Calculated properties

At the DFT-PBEsol level, Pt2Cu [I4/mmm, tetragonal] shows an ab-plane electron-phonon resistivity at 300 K of 9.590 micro-ohm cm, a phonon-limited electrical resistivity ρ_c at 300 K of 12.08 micro-ohm cm, an electron-phonon coupling constant λ of 0.357 and an electron mean free path (EMFP) at 300 K of 7.356 nm.

At the DFT-r2SCAN level, Ca2Au3Si [R-3m] shows an ab-plane electron-phonon resistivity at 300 K of 21.34 micro-ohm cm, a phonon-limited electrical resistivity ρ_c at 300 K of 16.03 micro-ohm cm, an electron-phonon coupling constant λ of 0.493 and an electron mean free path (EMFP) at 300 K of 7.628 nm.

At the DFT-PBEsol level, cupric oxide [P4_2/mmc, tetragonal] (+2.4% [001] uniaxial strain) shows an ab-plane electron-phonon resistivity at 300 K of 43.65 micro-ohm cm, a phonon-limited electrical resistivity ρ_c at 300 K of 21.09 micro-ohm cm, an electron-phonon coupling constant λ of 0.402 and an electron mean free path (EMFP) at 300 K of 3.849 nm.

At the DFT-r2SCAN level, ReRh3 [P6_3/mmc, hexagonal] shows an ab-plane electron-phonon resistivity at 300 K of 30.16 micro-ohm cm, a phonon-limited electrical resistivity ρ_c at 300 K of 45.98 micro-ohm cm, an electron-phonon coupling constant λ of 0.513 and an electron mean free path (EMFP) at 300 K of 3.670 nm.

At the DFT-PBEsol level, ScZr3 [P4/mmm, tetragonal] (remark: doubtful) shows an ab-plane electron-phonon resistivity at 300 K of 81.93 micro-ohm cm, a phonon-limited electrical resistivity ρ_c at 300 K of 96.88 micro-ohm cm, an electron-phonon coupling constant λ of 1.528 and an electron mean free path (EMFP) at 300 K of 1.318 nm.

According to DFT-r2SCAN, Al3C [R-3m, rhombohedral] has an ab-plane electron-phonon resistivity at 300 K of 8.007 micro-ohm cm, a phonon-limited electrical resistivity ρ_c at 300 K of 16.86 micro-ohm cm, an electron-phonon coupling constant λ of 0.478 and an electron mean free path (EMFP) at 300 K of 12.57 nm.

At the DFT-r2SCAN level, LaCoIrGe2 [I-4m2, tetragonal] shows an ab-plane electron-phonon resistivity at 300 K of 34.22 micro-ohm cm, a phonon-limited electrical resistivity ρ_c at 300 K of 9.797 micro-ohm cm, an electron-phonon coupling constant λ of 0.242 and an electron mean free path (EMFP) at 300 K of 10.26 nm.

According to DFT-r2SCAN, Y2InC [R-3m] has an ab-plane electron-phonon resistivity at 300 K of 44.97 micro-ohm cm, a phonon-limited electrical resistivity ρ_c at 300 K of 139.1 micro-ohm cm, an electron-phonon coupling constant λ of 0.449 and an electron mean free path (EMFP) at 300 K of 4.358 nm.

According to DFT-r2SCAN, ordered Ta0.5Nb0.5Co3 [P4/mmm, tetragonal] has an ab-plane electron-phonon resistivity at 300 K of 9.894 micro-ohm cm, a phonon-limited electrical resistivity ρ_c at 300 K of 10.84 micro-ohm cm, an electron-phonon coupling constant λ of 0.174 and an electron mean free path (EMFP) at 300 K of 13.04 nm.

According to DFT-r2SCAN, Pt3Ag5 [R-3m] has an ab-plane electron-phonon resistivity at 300 K of 5.475 micro-ohm cm, a phonon-limited electrical resistivity ρ_c at 300 K of 5.484 micro-ohm cm, an electron-phonon coupling constant λ of 0.164 and an electron mean free path (EMFP) at 300 K of 22.56 nm.

At the DFT-r2SCAN level, V4InC2Sb [P-6m2, hexagonal] shows an ab-plane electron-phonon resistivity at 300 K of 39.77 micro-ohm cm, a phonon-limited electrical resistivity ρ_c at 300 K of 131.5 micro-ohm cm, an electron-phonon coupling constant λ of 0.535 and an electron mean free path (EMFP) at 300 K of 2.839 nm.

At the DFT-r2SCAN level, Pd3MgCu2 [P-3m1] (on the lattice of Pd3AgCu2) shows an ab-plane electron-phonon resistivity at 300 K of 3.517 micro-ohm cm, a phonon-limited electrical resistivity ρ_c at 300 K of 4.362 micro-ohm cm, an electron-phonon coupling constant λ of 0.142 and an electron mean free path (EMFP) at 300 K of 26.33 nm.

At the DFT-PBEsol level, Pd5Mg [P-62m, hexagonal] (fixed Pd5Zn cell) shows an ab-plane electron-phonon resistivity at 300 K of 15.69 micro-ohm cm, a phonon-limited electrical resistivity ρ_c at 300 K of 23.35 micro-ohm cm, an electron-phonon coupling constant λ of 0.214 and an electron mean free path (EMFP) at 300 K of 8.593 nm.

According to DFT-PBEsol, GaBNSb [P3m1] (+3.6% biaxial strain in the (0001) plane, other dimensions held) has an ab-plane electron-phonon resistivity at 300 K of 45.20 micro-ohm cm, a phonon-limited electrical resistivity ρ_c at 300 K of 119.1 micro-ohm cm, an electron-phonon coupling constant λ of 0.400 and an electron mean free path (EMFP) at 300 K of 7.211 nm.

At the DFT-r2SCAN level, SrHfAu2Ga2 [P-6m2, hexagonal] shows an ab-plane electron-phonon resistivity at 300 K of 19.63 micro-ohm cm, a phonon-limited electrical resistivity ρ_c at 300 K of 26.93 micro-ohm cm, an electron-phonon coupling constant λ of 0.211 and an electron mean free path (EMFP) at 300 K of 12.50 nm.

At the DFT-r2SCAN level, ZrMo4VN6 [R3] (on the lattice of ZrNb4VN6) shows an ab-plane electron-phonon resistivity at 300 K of 50.87 micro-ohm cm, a phonon-limited electrical resistivity ρ_c at 300 K of 470.9 micro-ohm cm, an electron-phonon coupling constant λ of 0.818 and an electron mean free path (EMFP) at 300 K of 1.994 nm.

At the DFT-PBEsol level, In2GaTe3 [P-3m1, trigonal] ((0001) biaxial strain, ε_∥ = +2%, ε_⊥ = 0) shows an ab-plane electron-phonon resistivity at 300 K of 31.21 micro-ohm cm, a phonon-limited electrical resistivity ρ_c at 300 K of 31.27 micro-ohm cm, an electron-phonon coupling constant λ of 0.723 and an electron mean free path (EMFP) at 300 K of 4.936 nm.

At the DFT-PBEsol level, MgZr [P4/nmm] shows an ab-plane electron-phonon resistivity at 300 K of 19.05 micro-ohm cm, a phonon-limited electrical resistivity ρ_c at 300 K of 29.02 micro-ohm cm, an electron-phonon coupling constant λ of 0.394 and an electron mean free path (EMFP) at 300 K of 8.684 nm.

At the DFT-PBEsol level, Ta2SiP3 [P-4m2] (on the lattice of Hf2SiP3) shows an ab-plane electron-phonon resistivity at 300 K of 38.31 micro-ohm cm, a phonon-limited electrical resistivity ρ_c at 300 K of 124.9 micro-ohm cm, an electron-phonon coupling constant λ of 0.515 and an electron mean free path (EMFP) at 300 K of 4.840 nm.

According to DFT-r2SCAN, CaLaAg2As2 [P-3m1] has an ab-plane electron-phonon resistivity at 300 K of 61.88 micro-ohm cm, a phonon-limited electrical resistivity ρ_c at 300 K of 229.0 micro-ohm cm, an electron-phonon coupling constant λ of 0.528 and an electron mean free path (EMFP) at 300 K of 3.596 nm.

According to DFT-r2SCAN, Ti3VAl2N2 [P3m1, trigonal] has an ab-plane electron-phonon resistivity at 300 K of 24.98 micro-ohm cm, a phonon-limited electrical resistivity ρ_c at 300 K of 84.37 micro-ohm cm, an electron-phonon coupling constant λ of 0.371 and an electron mean free path (EMFP) at 300 K of 5.284 nm.

According to DFT-r2SCAN, Mo2RhNi [P4/mmm, tetragonal] has an ab-plane electron-phonon resistivity at 300 K of 14.55 micro-ohm cm, a phonon-limited electrical resistivity ρ_c at 300 K of 21.72 micro-ohm cm, an electron-phonon coupling constant λ of 0.517 and an electron mean free path (EMFP) at 300 K of 7.014 nm.

According to DFT-PBEsol, lutetium nickel borocarbide [I4/mmm, tetragonal] (+1.5% [001] uniaxial strain) has an ab-plane electron-phonon resistivity at 300 K of 40.21 micro-ohm cm, a phonon-limited electrical resistivity ρ_c at 300 K of 38.75 micro-ohm cm, an electron-phonon coupling constant λ of 1.058 and an electron mean free path (EMFP) at 300 K of 3.162 nm. In the lab, unstrained LuNi2B2C (I4/mmm) shows a resistivity of 46.8 μΩ cm (single crystal, in the basal plane, 295 K, in-plane resistivity), a resistivity of 36 μΩ cm (single crystal, 300 K, dc transport) and an electron–phonon coupling constant of 1.14 (single crystal, by McMillan's formula, from Tc and the Debye temperature).

At the DFT-r2SCAN level, Zr2AgAl3 [R-3m, rhombohedral] shows an ab-plane electron-phonon resistivity at 300 K of 40.82 micro-ohm cm, a phonon-limited electrical resistivity ρ_c at 300 K of 42.38 micro-ohm cm and an electron mean free path (EMFP) at 300 K of 5.338 nm.

According to DFT-PBEsol, InSc [P4/mmm, tetragonal] has an ab-plane electron-phonon resistivity at 300 K of 21.12 micro-ohm cm, a phonon-limited electrical resistivity ρ_c at 300 K of 21.14 micro-ohm cm, an electron-phonon coupling constant λ of 0.197 and an electron mean free path (EMFP) at 300 K of 7.417 nm.

At the DFT-r2SCAN level, Ti3InN2 [P6_3/mmc, hexagonal] shows an ab-plane electron-phonon resistivity at 300 K of 85.64 micro-ohm cm, a phonon-limited electrical resistivity ρ_c at 300 K of 79.91 micro-ohm cm, an electron-phonon coupling constant λ of 0.690 and an electron mean free path (EMFP) at 300 K of 2.458 nm.

According to DFT-r2SCAN, SrMg2Sn2 [I4/mmm] has an ab-plane electron-phonon resistivity at 300 K of 46.38 micro-ohm cm, a phonon-limited electrical resistivity ρ_c at 300 K of 53.03 micro-ohm cm, an electron-phonon coupling constant λ of 0.310 and an electron mean free path (EMFP) at 300 K of 9.233 nm.

At the DFT-r2SCAN level, La2CCl [R-3m, rhombohedral] shows an ab-plane electron-phonon resistivity at 300 K of 34.11 micro-ohm cm, a phonon-limited electrical resistivity ρ_c at 300 K of 172.1 micro-ohm cm, an electron-phonon coupling constant λ of 0.470 and an electron mean free path (EMFP) at 300 K of 4.914 nm.

At the DFT-r2SCAN level, Sc2HfN3 [P-3m1] shows an ab-plane electron-phonon resistivity at 300 K of 12.11 micro-ohm cm, a phonon-limited electrical resistivity ρ_c at 300 K of 16.63 micro-ohm cm, an electron-phonon coupling constant λ of 0.357 and an electron mean free path (EMFP) at 300 K of 11.75 nm.

According to DFT-PBEsol, Sc3S2 [R-3m] (+1.2% uniaxial strain along [0001]) has an ab-plane electron-phonon resistivity at 300 K of 105.2 micro-ohm cm, a phonon-limited electrical resistivity ρ_c at 300 K of 66.00 micro-ohm cm, an electron-phonon coupling constant λ of 0.407 and an electron mean free path (EMFP) at 300 K of 2.534 nm.

According to DFT-PBEsol, Sc4Al2CN [P-3m1, trigonal] (fixed Sc4Ga2CN cell) has an ab-plane electron-phonon resistivity at 300 K of 48.27 micro-ohm cm, a phonon-limited electrical resistivity ρ_c at 300 K of 887.6 micro-ohm cm, an electron-phonon coupling constant λ of 0.833 and an electron mean free path (EMFP) at 300 K of 2.433 nm.

At the DFT-r2SCAN level, Ti3C2Si MAX phase shows an ab-plane electron-phonon resistivity at 300 K of 17.32 micro-ohm cm, a phonon-limited electrical resistivity ρ_c at 300 K of 23.32 micro-ohm cm, an electron-phonon coupling constant λ of 0.373 and an electron mean free path (EMFP) at 300 K of 8.931 nm. Experimentally, it has a resistivity of 22.2 μΩ cm (ceramic) and a resistivity of 22 μΩ cm (312 MAX phase, 300 K).